Computed values

CsCl-type strontium telluride in Pm-3m (at 1 GPa) was studied in M06-SX, where its calculated band gap equals 1.03 eV. In the lab, SrTe (Fm-3m) at ambient pressure shows a smallest direct gap of 3.6 eV (optical spectroscopy).
Within PBEsol, MnCo<sub>3</sub>Al<sub>2</sub>Ga<sub>2</sub> in P4/mmm (P4/mmm order with 17% unlike pairs) is found to have a density of states within about 0.4 eV of the Fermi level of 0.506 states/eV per atom, a spin polarisation near the Fermi level of -3.85 %, a largest spin moment on one atom of 2.267 μB and an energy relative to the P4/mmm order with 8% unlike pairs of -21.55 meV/atom.
Within MACE-MPA-0 (machine-learned potential), NaBi<sub>2</sub> in Fd-3m is found to have a bulk modulus of 31 GPa.
ScCu<sub>2</sub>Co in P4/mmm was studied in PBEsol, where its energy of formation equals -0.15 eV/atom.
Within optPBE-vdW, Ta<sub>3</sub>Cr<sub>2</sub>Mo<sub>4</sub> in P-3m1 (+0.75% uniaxial strain along [1-100]) is found to have a density of states within about 0.2 eV of the Fermi level of 0.612 states/eV per atom.
Within PBEsol, PdF2-type cobalt fluoride (spins tetrahedral) is found to have a density of states within about 0.4 eV of the Fermi level of 1.306 states/eV per atom and a largest spin moment on one atom of 2.583 μB. As measured, CoF2 (rutile, P42/mnm) has an ordered moment of 2.57 μB (powder, for Co, neutron diffraction).
Co<sub>5</sub>PdNi<sub>2</sub> in R3m was studied in PBEsol, where its net moment equals 1.23 μB/atom.
Within MACE-MPA-0 (machine-learned potential), Sc2CuAgO4 in P-6m2 (remark: without LO-TO splitting) is found to have a top optical phonon of 699 cm-1.
YRh<sub>2</sub>B<sub>2</sub>C in I4/mmm (at 5 GPa) was studied in r2SCAN, where its volume equals 12.0 Å³/atom.
Within LDA, Mg<sub>3</sub>HgZnS<sub>5</sub> in R3m (on the lattice of Cd3HgZnS5) is found to have a calculated smallest direct gap of 1.051 eV.
BaMgCu in P4/nmm (+1% biaxial strain in the (001) plane) was studied in r2SCAN, where its density of states within about 0.2 eV of the Fermi level equals 0.744 states/eV per atom and its mean in-plane stress, positive in tension equals 0.217 GPa.
Within PBEsol, LuSiO in R-3m is found to have a hole mass (harmonic mean over directions) of 0.543 m_e.
scandium disilicide in Cmcm (+1.5% shear strain between [010] and [100]) was studied in r2SCAN, where its mean distance to the nearest neighbour equals 2.567 Å, its shortest distance from Sc to its first shell of neighbours equals 2.726 Å and its longest distance from Sc to its first shell of neighbours equals 2.950 Å.
ZrMnO<sub>4</sub> in P2<sub>1</sub>/c (at 1.5 GPa) was studied in r2SCAN, where its lattice constant a equals 5.488 Å, its lattice constant b equals 4.665 Å, its lattice constant c equals 5.486 Å, its density equals 5.344 g/cm³, its mean distance to the nearest neighbour equals 1.919 Å and its shortest distance from O to its first shell of neighbours equals 1.860 Å.
BaCdPF in P4/nmm was studied in HSE06@PBE, where its calculated band gap equals 1.86 eV.
Mo2NbSnS8 in Amm2 (-2.4% uniaxial strain along [001]) was studied in OFR2, where its density of states within about 0.4 eV of the Fermi level equals 0.401 states/eV per atom.
MgAl<sub>2</sub>GeO<sub>6</sub> in P-3m1 was studied in r2SCAN+D3(BJ), where its calculated band gap equals 0.44 eV.
Within r2SCAN-L, Mo<sub>2</sub>Co<sub>5</sub>Rh in Amm2 (+3% biaxial strain in the (010) plane) is found to have a density of states within about 0.2 eV of the Fermi level of 0.747 states/eV per atom, a spin polarisation near the Fermi level of 11.26 % and a largest spin moment on one atom of 0.753 μB.
Within PBEsol, SrZrTeO<sub>6</sub> in P312 is found to have an energy of formation of -2.44 eV/atom.
Within PBEsol+DMFT, TaMoCo<sub>4</sub>Al<sub>2</sub> in P4/mmm (+1.5% biaxial strain in the (001) plane, other dimensions held) is found to have a largest lasting moment of a d shell in the paramagnet of 0.611 μB, a largest instantaneous moment of a d shell of 1.769 μB and a mass enhancement of the quasiparticles of 2.055.
Within PBEsol, Ti2Au2AlTl in P-4m2 is found to have a hole mass (harmonic mean over directions) of 0.928 m_e, a shear modulus (Hill average) of 46.81 GPa, a Young's modulus (Hill average) of 124.5 GPa, an elastic constant C11 of 194.2 GPa and an elastic constant C12 of 73.60 GPa.
Ru<sub>6</sub>PtNi<sub>2</sub> in P-3m1 (at 3 GPa) was studied in PBEsol, where its density of states within about 0.2 eV of the Fermi level equals 1.251 states/eV per atom.
NaCaHfNbO6 in F-43m was studied in SevenNet-0 (machine-learned potential), where its volume equals 13.4 Å³/atom.
Within MACE-MPA-0 (machine-learned potential), Au4Cu3Hg in I4/mmm (on the lattice of Au4Cu3Zn) is found to have a bulk modulus of 168 GPa.
BaAuSeF in P4/nmm was studied in PBEsol, where its hole mass (harmonic mean over directions) equals 0.421 m_e.
SrAg2GeS4 in Pmn21 (-1.5% biaxial strain in the (100) plane) was studied in PBEsol, where its calculated band gap equals 1.18 eV. Experiment gives unstrained SrAg2GeS4 (tetragonal) a band gap of 1.73 eV.
CH<sub>6</sub>F<sub>6</sub>N<sub>3</sub>As in R-3m was studied in rVV10 (remark: doubtful: two programs disagree under rVV10), where its calculated smallest direct gap equals 2.445 eV.
BaSrNi2Zn2Ge4 in C222 (at 4 GPa) was studied in HSE06, where its density of states within about 0.2 eV of the Fermi level equals 0.352 states/eV per atom.
Within vdW-DF-cx, InSnCrCl<sub>6</sub> in P3 (+4.5% shear strain between [1-100] and [11-20]) is found to have a largest spin moment on one atom of 2.776 μB.
Within rVV10, UPt<sub>4</sub>Cu in F-43m (remark: doubtful: the cells may be in different spin or electronic states, so their differences needn't come from the stated change) is found to have a density of states within about 0.2 eV of the Fermi level of 1.499 states/eV per atom.
Within PBEsol, YMo4Cu3O12 in Im-3 (remark: without LO-TO splitting) is found to have a top optical phonon of 635 cm-1.
Within WC, Pb<sub>6</sub>CdS<sub>7</sub> in I4/mmm (+1% biaxial strain in the (001) plane) is found to have a calculated band gap of 0.68 eV.